Calculated properties

Calculations on brannerite-type O6V2Zn [#12] (uniaxial strain ∥ [010]: -3.6%) with B3LYP yield a calculated smallest direct gap of 4.123 eV. Experiment gives unstrained O6V2Zn (C2/m) a smallest direct gap of 2.6 eV (powder, diffuse reflectance). Calculations on F4NaP [#63] (same cell size and shape as NaBF4) with DFT (PBEsol) yield a calculated smallest direct gap of 3.046 eV. With r2SCAN meta-GGA, we obtain for HfS8Zr3 [#121] (under an applied pressure of 1 GPa) a calculated smallest direct gap of 1.461 eV. Calculations on AlLiO6Ti2 [#123] with DFT (PBEsol) yield a calculated smallest direct gap of 0.967 eV. Calculations on AlAsInP [#25] (under biaxial strain of +1.5% in the (001) plane) with r2SCAN+D4 yield a calculated smallest direct gap of 1.575 eV. Calculations on cubic perovskite BaO3Zr with PW91 yield a calculated smallest direct gap of 3.423 eV. In experiments on it, the smallest direct gap is 5.3 eV (cubic perovskite, Γ-Γ). Calculations on O2Si [#74] (under biaxial strain of +1.6% in the (100) plane) with r2SCAN meta-GGA yield a calculated smallest direct gap of 6.115 eV. When unstrained O2Si (P42/mnm) is measured, the optical gap is 8.75 eV (single crystal, 290 K, optical absorption threshold). Calculations on AlCu3In2O6 [#12] with PBEsol0 yield a calculated smallest direct gap of 3.357 eV. With PBE+D3(BJ), we obtain for Ca2SeTe [#129] a calculated smallest direct gap of 1.499 eV. With GW (G0W0@LDA), we obtain for HfZrO4 [P-4m2] a calculated smallest direct gap of 6.245 eV. Calculations on O5TiW [#31] (under biaxial strain of -1% in the (001) plane) with HSEsol yield a calculated smallest direct gap of 2.915 eV. Calculations on Al2AsSb [#156] with B3PW91 yield a calculated smallest direct gap of 1.357 eV. Calculations on AlBN2 [#115] (under biaxial strain of +1% in the (100) plane) with DFT (PBE) yield a calculated smallest direct gap of 2.999 eV. Calculations on Ga5PAs4 [R3m] with PBE+D3(BJ) yield a calculated smallest direct gap of 0.630 eV. Experimentally, GaP0.2As0.8 (alloy, F-43m) has a band gap of 1.65 eV (300 K, direct, electroreflectance). Calculations on CsO8P2Sb [#147] (uniaxial strain ∥ [0001]: -1.6%) with DFT-LDA yield a calculated smallest direct gap of 3.238 eV. With DFT (PBEsol), we obtain for NiO6Ti3 [#146] (remark: doubtful: the gap is so narrow that the bands may be crossed or inverted) a calculated smallest direct gap of 0.166 eV. With HSE06@PBE, we obtain for GaInN2 [#156] (uniaxial strain ∥ [11-20]: -0.5%) a calculated smallest direct gap of 1.343 eV. In experiments on In0.5Ga0.5N (alloy, wurtzite, P63mc), the band gap is 1.75 eV (film, 295 K, optical absorption). Calculations on a two-dimensional structure of HfSTe (+0.75% in-plane biaxial strain) with r2SCAN meta-GGA yield a calculated smallest direct gap of 1.143 eV. With GW (G0W0@PBEsol), we obtain for HgSeTe2Zn2 [#156] (under biaxial strain of +4.5% in the (10-10) plane) (remark: doubtful: the gap is so narrow that the bands may be crossed or inverted) a calculated smallest direct gap of 0.120 eV. With HSE06 hybrid DFT, we obtain for Ga2Al3P5 [I-4m2] (at 4.5 GPa) a calculated smallest direct gap of 2.260 eV. Calculations on F4IP [#129] with HSE06@PBE yield a calculated smallest direct gap of 3.279 eV. With HSEsol, we obtain for AsBiGe2Te5 [#156] (same cell size and shape as Ge2SbAsTe5) (remark: doubtful: the step to a band edge, which was taken from another method's bands, may not hold here) a calculated smallest direct gap of 0.556 eV. Calculations on Cl6CsKTe [#216] (uniaxial strain ∥ [110]: +2%) with HSE06@PBE yield a calculated smallest direct gap of 3.654 eV. Calculations on Al3AsPSb [#156] (under biaxial strain of -3% in the (0001) plane) with r2SCAN meta-GGA yield a calculated smallest direct gap of 1.158 eV.